{"compound": "InSb", "space_group": "P4/mmm", "method": "GGA-PBEsol", "volume per atom [A^3/atom]": 27.8, "expt.": "InSb (F-43m): volume 34.12 Å³/atom (diffraction)"}
{"compound": "ordered Cs0.5K0.5Br0.5I0.5", "space_group": "P4mm", "method": "PET-OMAD-S (machine-learned potential)", "lowest zone-centre optic mode frequency (negative when imaginary) [1/cm]": 28.44}
{"compound": "Ba2H3NS6", "space_group": "P-62m", "method": "GGA-PBE", "remark": "doubtful", "static dielectric constant ε_0": 9.4}
{"compound": "Mg2ZnO3", "space_group": "P-3m1", "system": "+1% biaxial strain in the (11-20) plane", "method": "WC", "calculated direct gap E_g,dir [eV]": 3.013}